Simulation summary

Formula  Symmetry  Case  Functional  Remark  Result  expt.
HfTiRu₂O₈  P2/m, #10  -  DFT (PBEsol)  -  avg. NN distance at the Hf site (6 neighbors) 2.060 Å  -
PdFeGaAl  P4mm, #99  -  SevenNet-l3i5 (machine-learned potential)  -  isotropic shear modulus μ (Hill approximation) 56.29 GPa; VRH Young's modulus 154.7 GPa; C11 262.1 GPa; C12 168.5 GPa; C13 185.3 GPa; C33 244.1 GPa  -
TiNiAl₂  Pmn2₁, #31  -  DFT (PBEsol)  -  formation energy from the elements -0.4 eV per atom  -
MnFeNi₆  P4/mmm, #123  +0.5% biaxial strain in the (001) plane  MEAM (force field)  -  V/N 11 A^3/atom  -
ThBiTe  P4/nmm, #129  -  DFT (PBEsol)  -  N(E) within ~0.2 eV of E_F 0.478 states/eV per atom; isotropic shear modulus μ (Hill approximation) 30.42 GPa; VRH Young's modulus 80.29 GPa; C11 105.1 GPa; C12 80.07 GPa; C13 43.57 GPa  -
BaZrPI  R3m, #160  -  DFT (PBE)  doubtful  N(E) within ~0.2 eV of E_F 0.364 states/eV per atom  -
YSc₂N₃  P3̄m1, #164  -  DFT (r2SCAN)  -  reciprocal of the direction-averaged inverse hole effective mass 0.359 m₀  -
ZrNb2RuSi4  Pm  -  DFT (PBE)  -  theoretical E_g 0.0 eV  -
SnMoS₄  Imma, #74  -  SevenNet-0 (machine-learned potential)  -  formation energy from the elements -0.5 eV per atom  -
W₃Mo₅  Cmm2, #35  -  PET-OMat-S (machine-learned potential)  without LO-TO splitting  highest phonon wavenumber at q = 0 (without LO–TO splitting) 247 cm-1  -
GaInAsSb  C2/m  at 2 GPa  DFT (PBEsol)  -  a 5.891 Å; lattice constant b 5.584 Å; c-axis length 6.019 Å; mass per unit volume 7.256 g/cm3; average nearest-neighbor distance ⟨d_NN⟩ 2.792 Å; minimum first-shell distance around Ga 2.792 Å  -
Mn₃IrN  Pm3̄m, #221  -  PET-OMat-S (machine-learned potential)  -  V/N 11 A^3/atom  volume 11.98 Å³/atom (diffraction)
In₆TeSe₂S₃  Cm, #8  -2.4% uniaxial strain along [100]  r2SCAN+D3(BJ)  doubtful: it includes the strain energy of another functional's geometry  strain energy 2.495 meV atom⁻¹  -
NaLiTaNbO₆  R3, #146  -  DFT (PBE)  -  a 5.382 Å; c-axis length 13.92 Å; mass per unit volume 5.704 g/cm3; average nearest-neighbor distance ⟨d_NN⟩ 1.978 Å  -
SrZnVO4  I4mm  -  DFT (PBE)  -  N(E) within ~0.2 eV of E_F 0.501 states/eV per atom; spin polarisation in the vicinity of the Fermi level 77.48 %; largest local magnetic moment (spin contribution) 0.512 Bohr magnetons  -
In₂ScGaO₆  P6̄m2, #187  on the lattice of In2ScAlO6  DFT (PBEsol)  -  C33 290.2 GPa; C44 77.00 GPa; Voigt-Reuss-Hill Poisson ratio ν_VRH 0.343; polycrystalline longitudinal elastic wave velocity v_l 6.812 km/s; transverse sound velocity v_t of the polycrystalline aggregate 3.334 km/s; Debye characteristic temperature from elastic data 489.0 K  -
NbMoO₄  Cmmm, #65  on the lattice of NbTiO4  DFT (PBE)  -  average nearest-neighbor distance ⟨d_NN⟩ 1.990 Å; avg. NN distance at the Mo site (6 neighbors) 2.024 Å  -
Al3P3N8  R-3m  -  DFT (PBE)  -  effective mass of electrons 0.29 m₀  -
NiAl  P3̄m1, #164  -  DFT (PBEsol)  -  basal-plane resistivity scaling figure of merit (ρ_0λ) 8.622 10⁻¹⁶ Ω m²; ρ_0 × λ (∥ c) 8.990 10⁻¹⁶ Ω m²  -
In₂B₂N₃P  Amm2, #38  -  DFT (PBEsol)  -  formation energy from the elements 0.2 eV per atom  -
Co₃Cu₃Sn₂  Pmm2, #25  -1.2% uniaxial strain along [100]  DFT (PBE)  -  magnetic moment 0.3 Bohr magnetons per atom  -
Ag₃P  P6₃/mmc, #194  -  SevenNet-l3i5 (machine-learned potential)  -  formation energy from the elements 0.2 eV per atom  -
SnO  -  sheet, +1.5% uniaxial strain along a shortest lattice vector  DFT (LDA)  -  valence band maximum below the vacuum level 5.7 eV  -
GeSSe  P3m1, #156  -  DFT (LDA)  -  formation energy from the elements -0.2 eV per atom  -
Ga₂NP  P3m1, #156  -2.4% biaxial strain in the (0001) plane  PET-OMAD-S (machine-learned potential)  -  V/N 15 A^3/atom  -
HfGeO₄  Pnc2, #30  -  DFT (PBE)  doubtful  average nearest-neighbor distance ⟨d_NN⟩ 1.894 Å  -
AlBN₂  Pmm2, #25  -  r2SCAN+D3(BJ)  -  V/N 12 A^3/atom  -
GaAl₂F₉  P4/mmm, #123  -1% uniaxial strain along [110]  DFT (PBEsol)  -  strain energy 0.668 meV atom⁻¹; uniaxial stress σ (positive in tension) -1.361 GPa  -
WMoS₄  -  2D sheet, on the lattice of WMoSe4  revPBE  -  theoretical E_g 0.8 eV  -
LuAg2  I4/mmm  -  DFT (PBE)  -  N(E) within ~0.2 eV of E_F 0.356 states/eV per atom; Fermi-surface average of v_F 6.609 10⁵ m/s  -
ZrPtSn  F-43m  -  PBE0  -  theoretical minimum direct band gap 2.843 eV  -
Ga₂AlPAs₂  C2, #5  -  HSE06@PBE  -  theoretical E_g 2.1 eV  -